{"formula": "Cr-Al compound Cr₃Al", "sg": "Fm3̄m, No. 225", "case": "on the lattice of Co3Al", "xc": "OFR2", "remark": "doubtful", "density of states within about 0.2 eV of the Fermi energy [states/eV per atom]": 0.457, "Fermi-surface average of v_F [10⁵ m/s]": 1.995, "near-E_F spin polarization [%]": -24.22, "max. atomic spin moment m_s [μ_B]": 1.924}
{"formula": "strontium iron nitride SrFeN", "sg": "P4/nmm, No. 129", "xc": "PBEsol", "heat of formation [eV/atom]": -0.21}
{"formula": "alpha-AgGaO2", "sg": "R-3m", "case": "-3% uniaxial strain along [0001], other dimensions held", "xc": "r2SCAN", "E(ε) − E(0) [meV atom⁻¹]": 16.38, "stress along the uniaxial loading direction (positive for tension) [GPa]": -14.87}
{"formula": "CaGeLi₂S₂Se₂", "sg": "Fmm2, No. 42", "xc": "PET-OMAD-S (machine-learned potential)", "average volume per atom [Å³ per atom]": 20.5}
{"formula": "magnesium cadmium sulfide MgCd₄S₅", "sg": "I4̄m2, No. 119", "xc": "HSE06", "computed E_gap [eV]": 2.48}
{"formula": "yttrium aluminum nitride YAlN₂", "sg": "P2/m, No. 10", "xc": "PET-MAD-S 1.6 (machine-learned potential)", "remark": "without LO-TO splitting", "ω_max(Γ) [cm⁻¹]": 767}
{"formula": "NbWMo4", "sg": "P3m1", "xc": "PET-MAD-S 1.6 (machine-learned potential)", "modulus of rigidity (Hill average) [GPa]": 84.91, "Hill-averaged Young's modulus [GPa]": 219.8, "stiffness matrix element C11 [GPa]": 288.8, "stiffness matrix element C12 [GPa]": 122.6, "stiffness matrix element C13 [GPa]": 123.7, "stiffness matrix element C33 [GPa]": 284.0}
{"formula": "strontium lead sulfide Sr₄PbS₅", "sg": "I4/m, No. 87", "xc": "rev-vdW-DF2", "hole eff. mass (directional harmonic avg.) [mₑ]": 0.427}
{"formula": "Mo-Pd compound Mo₃Pd", "sg": "Pm3̄n, No. 223", "case": "on the lattice of Nb3Pd", "xc": "mBEEF", "density of states within about 0.2 eV of the Fermi energy [states/eV per atom]": 1.153}
{"formula": "Ti-Rh compound Ti₂Rh", "sg": "I4/mmm, No. 139", "case": "-3% uniaxial strain along [001]", "xc": "HSE06", "remark": "without LO-TO splitting", "ω_max(Γ) [cm⁻¹]": 386}
{"formula": "vanadium tantalum niobium carbide VTaNbC₃", "sg": "Imm2, No. 44", "xc": "OFR2", "remark": "doubtful: it includes the strain energy of another functional's geometry", "heat of formation [eV/atom]": -0.63}
{"formula": "Nb-Mo-Pt compound Nb₂MoPt", "sg": "Fm3̄m, No. 225", "xc": "PBEsol", "remark": "without LO-TO splitting", "ω_max(Γ) [cm⁻¹]": 209}
{"formula": "gallium aluminum nitride GaAl₄N₅", "sg": "R3m, No. 160", "case": "at 2 GPa", "xc": "r2SCAN", "lattice parameter along the a axis [angstrom]": 3.098, "length of lattice vector c [angstrom]": 37.95, "volumetric mass density [g/cc]": 3.912, "mean nearest-neighbor separation [angstrom]": 1.887, "d_min(Ga–first shell) [angstrom]": 1.919, "maximum first-shell Ga–neighbour separation r_max [angstrom]": 1.953}
{"formula": "Ga₂Na₂SeTe₃", "sg": "C2, No. 5", "xc": "PBEsol", "hole eff. mass (directional harmonic avg.) [mₑ]": 0.380}
{"formula": "ScAlTa2O8", "sg": "Imm2", "xc": "MACE-MPA-0 (machine-learned potential)", "heat of formation [eV/atom]": -3.19}
{"formula": "Al₅As₃Ga₂P₄", "sg": "R3m, No. 160", "xc": "PET-OMat-S (machine-learned potential)", "stiffness matrix element C44 [GPa]": 38.15, "Voigt-Reuss-Hill Poisson ratio ν_VRH": 0.252, "estimated Vickers hardness (empirical correlation) [GPa]": 6.536, "polycrystalline longitudinal sound velocity [km s⁻¹]": 6.237, "shear sound speed (polycrystalline) [km s⁻¹]": 3.590, "elastic Debye temperature θ_D [K]": 423.6}
{"formula": "Al8PAs6Sb", "sg": "R3m", "xc": "HSE06", "computed E_gap [eV]": 0.98}
{"formula": "cobalt nickel germanide Co₂NiGe₂", "sg": "R3m, No. 160", "case": "-0.8% uniaxial strain along [11-20]", "xc": "PBEsol", "remark": "without LO-TO splitting", "ω_max(Γ) [cm⁻¹]": 283}
{"formula": "As₂In₅Sb₃", "sg": "R3m, No. 160", "xc": "r2SCAN", "remark": "without LO-TO splitting", "ω_max(Γ) [cm⁻¹]": 209}
{"formula": "FrCs3CuBr3", "sg": "Amm2", "xc": "PBEsol", "hole eff. mass (directional harmonic avg.) [mₑ]": 1.732, "modulus of rigidity (Hill average) [GPa]": 5.06, "Hill-averaged Young's modulus [GPa]": 13.11, "max. Γ phonon freq. (computed cell) [cm⁻¹]": 79.86, "Fr₄CuBr₃–Cs₄CuBr₃ mixing energy (Cmmm endmembers as reference) [meV atom⁻¹]": -0.558, "Voigt-Reuss-Hill Poisson ratio ν_VRH": 0.297}
{"formula": "francium molybdenum copper iodide Fr₂MoCuI₆", "sg": "Fm3̄m, No. 225", "case": "at 1 GPa", "xc": "PBE0", "remark": "not the ground state; doubtful: the step to a band edge, which was taken from another method's bands, may not hold here", "computed E_gap [eV]": 1.97}
{"formula": "strontium copper phosphide SrCuP", "sg": "P6₃/mmc, No. 194", "xc": "r2SCAN", "average volume per atom [Å³ per atom]": 20.7}
{"formula": "Ca-La-Pd-Au compound CaLaPdAu", "sg": "F4̄3m, No. 216", "xc": "HSE06", "stiffness matrix element C44 [GPa]": 21.37, "Voigt-Reuss-Hill Poisson ratio ν_VRH": 0.337, "polycrystalline longitudinal sound velocity [km s⁻¹]": 3.390, "shear sound speed (polycrystalline) [km s⁻¹]": 1.680, "elastic Debye temperature θ_D [K]": 193.0}
{"formula": "Cs2MgH4", "sg": "I4/mmm", "case": "-1.6% uniaxial strain along [100]", "experiment": "unstrained Cs2MgH4 (Pnma): volume = 23.59 Å³/atom (diffraction)", "xc": "SevenNet-l3i5+D3(BJ) (machine-learned potential)", "average volume per atom [Å³ per atom]": 18.9}
{"formula": "Ta-W compound Ta₄W", "sg": "R3̄m, No. 166", "xc": "HSE06", "density of states within about 0.2 eV of the Fermi energy [states/eV per atom]": 0.844}
{"formula": "cesium rubidium technetium oxide CsRb₂TcO₄", "sg": "I4̄, No. 82", "xc": "LDA", "remark": "doubtful: it relaxed to a cell whose proportions differ from the given one's by over 8%", "hole eff. mass (directional harmonic avg.) [mₑ]": 3.417}
{"formula": "beryllium magnesium cadmium telluride BeMgCd₂Te₄", "sg": "P4̄2m, No. 111", "case": "+1.6% biaxial strain in the (001) plane, other dimensions held", "xc": "r2SCAN", "lowest Γ-point phonon frequency excluding acoustic modes (imaginary reported as negative) [cm⁻¹]": 41.34, "average high-frequency dielectric constant": 6.718, "n_∞ (orientational average)": 2.592}
{"formula": "Mg3ZnO4", "sg": "P4/nmm", "case": "-1.5% biaxial strain in the (001) plane", "xc": "PBEsol", "computed E_gap [eV]": 2.50}
{"formula": "Nb3In", "sg": "Pm-3n", "case": "-0.5% biaxial strain in the (110) plane", "experiment": "unstrained Nb3In (Pm-3n): volume = 18.64 Å³/atom (diffraction)", "xc": "r²SCAN+SOC", "average volume per atom [Å³ per atom]": 18.7}
{"formula": "CGe₃Si₃Sn", "sg": "Amm2, No. 38", "xc": "LDA", "remark": "without LO-TO splitting", "ω_max(Γ) [cm⁻¹]": 642}
{"formula": "Ta-Ni-Sn compound TaNi₆Sn", "sg": "P4/mmm, No. 123", "case": "+2% biaxial strain in the (110) plane", "xc": "r2SCAN", "lattice parameter along the a axis [angstrom]": 3.678, "length of lattice vector c [angstrom]": 7.460, "volumetric mass density [g/cc]": 10.73, "mean nearest-neighbor separation [angstrom]": 2.557, "d_min(Sn–first shell) [angstrom]": 2.557, "maximum first-shell Sn–neighbour separation r_max [angstrom]": 2.674}
{"formula": "Co-Al compound Co₇Al", "sg": "Fm3̄m, No. 225", "case": "-0.75% uniaxial strain along [001]", "xc": "PET-OMat-S (machine-learned potential)", "average volume per atom [Å³ per atom]": 11.0}